Computed values

With DD-PBE0, we obtain for zircon-type lutetium vanadate (I4$_1$/amd) a calculated electronic band gap of 4.94 eV. In experiments on it, the band gap is 3.87 eV (luminescence excitation spectra).